## cubic Y2NiRh intermetallic (Fm-3m, no. 225)
GGA-PBEsol results
theoretical band gap: 0.00 eV

## Li2MgTiO4 (Pmn21)
HSE06 hybrid DFT results
theoretical band gap: 6.74 eV

## orthorhombic Ra2HgSn intermetallic (Amm2, no. 38)
HSE06 hybrid DFT results
theoretical band gap: 0.00 eV

## trigonal O2 S1 Sc1 Y1 (P3m1, no. 156)
HSE06 hybrid DFT results
theoretical band gap: 3.68 eV

## monoclinic Al2 As10 Au3 Ga1 Li10 Zn4 (C2, no. 5)
HSE06 hybrid DFT results
theoretical band gap: 0.95 eV

## SrLaGaSnO6 (P21)
r2SCAN meta-GGA results
theoretical band gap: 3.42 eV

## rock-salt LaP
HSE06 hybrid DFT results
theoretical band gap: 0.12 eV

## triclinic Ag1 As1 Ga2 P4 Si2 (P1, no. 1)
HSE06 hybrid DFT results
theoretical band gap: 1.89 eV

## rhombohedral Cl6 Ge1 Ti1 (R3, no. 146)
HSE06 hybrid DFT results
theoretical band gap: 2.51 eV

## cubic sodium magnesium bromide Na6MgBr8 (Fm-3m, no. 225)
r2SCAN meta-GGA results
theoretical band gap: 5.07 eV

## trigonal PbBi2 intermetallic (P-3m1, no. 164)
r2SCAN+rVV10 results
theoretical band gap: 0.00 eV
experiment: PbBi2 (tetragonal): band gap 0 eV (a metal, no gap)

## ZnAl2O4 spinel (Fd-3m)
DD-r2SCANH with spin-orbit coupling results
theoretical band gap: 7.75 eV

## cubic Bi12 Cs4 Ga4 Sn1 Zn6 (I-43m, no. 217)
HSE06 hybrid DFT results
theoretical band gap: 0.62 eV

## monoclinic O4 Se1 Sn1 (Pc, no. 7)
r2SCAN+rVV10 results
theoretical band gap: 2.32 eV

## trigonal lead niobium oxide PbNb2O6 (P-31c, no. 163)
G0W0 with spin-orbit coupling results
theoretical band gap: 4.08 eV

## monoclinic lead copper oxide PbCu2O2 (C2/c, no. 15)
r2SCAN+U results
theoretical band gap: 1.25 eV
experiment: band gap 1.7 eV (powder, optical measurement)